DFT results

Task: estimate the PET-OMat-S (machine-learned potential) result for CrAu3 in Pm-3m.
Answer: ΔEf 0.0 eV/atom

Q: What does PBEsol+DMFT give for rhombohedral Ni4CaO8 in #166 (uniaxial strain ∥ [0001]: -1%)?
A: The maximum dynamically screened moment of a d shell in the paramagnetic state is 1.768 μB and the maximum equal-time d-shell moment is 1.836 μB.

Task: estimate the SCAN result for half-Heusler IrHfAs.
Answer: volume 18 Å3/atom

Task: estimate the LDA result for rhombohedral strontium zirconium oxide in #161 (lattice parameters set to CaZrO3 values).
Answer: calculated lowest direct bandgap 4.135 eV

Q: What does r2SCAN give for orthorhombic Mo3FeLa2C4 in #21 (remark: doubtful: the cell and its end members may not have kept one structure)?
A: The energy relative to the composition-weighted average of LaFe2C2 and LaMo2C2 in their I4/mmm forms is 54.94 meV per atom.

Task: estimate the r2SCAN result for tetragonal Pt5TiP in #123 (sheared by +2.25% between the [110] and [001] axes) (remark: without LO-TO splitting).
Answer: highest phonon wavenumber at q = 0 (without LO–TO splitting) 350 1/cm

Task: estimate the HSEsol result for MgYPt4 in F-43m.
Answer: VRH Poisson's ratio 0.339, polycrystalline P-wave velocity 4.440 km s⁻¹, shear sound speed (polycrystalline) 2.191 km s⁻¹ and Debye temperature (elastic) 282.6 K

Q: What does HSE06 give for rhombohedral Ra4AsP3H4 in #160?
A: The calculated VBM–CBM gap is 1.7 eV.

Task: estimate the PBEsol+SOC result for trigonal PdCo4Fe in #156.
Answer: magnetic moment per atom 1.6 μB per atom

Task: estimate the HSE06 result for monoclinic LiSe2 in #14.
Answer: calculated VBM–CBM gap 1.0 eV

Task: estimate the LDA result for orthorhombic AlBNP in #25 (uniaxial strain ∥ [001]: -1.2%).
Answer: volume 11 Å3/atom

Q: What does SevenNet-l3i5 (machine-learned potential) give for orthorhombic potassium tantalum oxide in #65?
A: The ΔEf is -2.6 eV/atom.
In the lab, KTaO3 (perovskite, Pm-3m) shows a formation enthalpy of -1408 kJ/mol (powder, calorimetry).

Q: What does SG4 give for orthorhombic PtNb in #51 (uniaxial strain ∥ [001]: -1.6%)?
A: The calculated VBM–CBM gap is 0.0 eV.
As measured, unstrained PtNb (phase not stated) has a band gap of 0 eV (a metal, no gap).

Task: estimate the MS-B86bl result for tetragonal Ru4Ca2Sr2SiGe3 in #107 ((001) biaxial strain, ε = +2.4%).
Answer: DOS near EF (about ±0.4 eV) 0.373 states/eV per atom

Task: estimate the PET-MAD-S 1.6+D3(BJ) (machine-learned potential) result for tetragonal NbTl2FrS4 in #121 (uniaxial strain ∥ [110]: -0.8%).
Answer: total energy per atom referenced to zero strain -0.735 meV per atom and tension-positive uniaxial stress 0.281 GPa

Q: What does PBEsol give for tetragonal AlGaInBSb4 in #82?
A: The volume is 27 Å3/atom.